Simulation summary

## LuCd4O(BO3)3 (Cm), on the r2SCAN structure
G0W0 and the Bethe-Salpeter equation, for the lowest exciton, which may be dark or indirect results
remark: estimated for the indirect exciton, with the direct one at 4.06 eV
theoretical optical gap: 3.87 eV

## EuO (Fm-3m, no. 225)
DFT-PBEsol results
lattice constant a: 4.967 Å
observed: a = 5.14 Å (NaCl type, 298 K)

## rhombohedral Sb (R-3m, no. 166)
r2SCAN+rVV10 results
isotropic shear modulus: 28.9 GPa
isotropic Young's modulus: 69.9 GPa
isotropic Poisson's ratio: 0.210
elastic constant C11: 104 GPa
elastic constant C12: 25.8 GPa
elastic constant C13: 23.2 GPa
observed: shear modulus 20 GPa (trigonal), Young's modulus 78 GPa (293 K), Poisson's ratio 0.251, C11 99.4 GPa (295 K, quoted from Pace et al.), C12 34.5 GPa (single crystal, 295 K), C13 29.2 GPa (single crystal, 295 K)

## V6BaO11 (P63/mmc, no. 194)
revPBE+D3 results
lattice constant a: 5.798 Å
lattice constant c: 13.181 Å